{"formula": "spinel Mg2SiO4", "xc": "RS-DDH", "computed band gap [eV]": 8.64, "expt.": "Mg2SiO4 (forsterite, olivine, Pnma): band gap 8.8 eV (approximate)"}
{"formula": "orthorhombic IrRh", "sg": "#59", "xc": "PBEsol", "electron-phonon coupling constant λ": 0.381, "electrons' mean free path at 300 K [nm]": 7.754}
{"formula": "Ni2AuGa", "sg": "P4/mmm", "xc": "r2SCAN", "remark": "doubtful: the average over energy may be far from the value at the Fermi level itself, and can even change the other way", "density of states within about 0.2 eV of the Fermi level [states/eV per atom]": 0.493, "mean Fermi velocity [10⁵ m/s]": 2.098}
{"formula": "orthorhombic In3AlP4", "sg": "#25", "case": "lattice fixed to that of In3AlAs4", "xc": "GW (G0W0@HSE06)", "computed band gap [eV]": 1.30, "expt.": "In3AlP4 (alloy, P63mc): band gap 2.05 eV (nanostructure, 300 K, cathodoluminescence)"}
{"formula": "monoclinic BaSr2Ca3Mg6", "sg": "#12", "xc": "HSE06", "formation energy [eV/atom]": -0.04}
{"formula": "rhombohedral CdHgZn2S4", "sg": "#160", "case": "-3% [11-20] uniaxial strain", "xc": "DD-r2SCANH", "computed smallest direct gap [eV]": 1.905}
{"formula": "orthorhombic Cs2TeI3Cl3", "sg": "#42", "xc": "PBEsol", "highest zone-centre vibration of the computed cell [cm⁻¹]": 248.2}
{"formula": "tetragonal Mn2Al3", "sg": "#139", "xc": "N12", "volume [Å³/atom]": 12.4}
{"formula": "monoclinic TlNbOBr4", "sg": "#5", "xc": "r2SCAN+rVV10", "shortest distance from Nb to its first shell of neighbours [Å]": 1.767, "longest distance from Nb to its first shell of neighbours [Å]": 1.767}
{"formula": "orthorhombic Pb4Ge3Si3", "sg": "#44", "xc": "HSE06", "remark": "doubtful: it includes the strain energy of another functional's geometry", "formation energy [eV/atom]": 0.32}
{"formula": "tetragonal SrCu2SiS4", "sg": "#121", "xc": "PBEsol", "formation energy [eV/atom]": -0.93}
{"formula": "tetragonal YAgCu", "sg": "#107", "xc": "r2SCAN", "phonon-limited resistivity at 300 K [μΩ cm]": 14.0}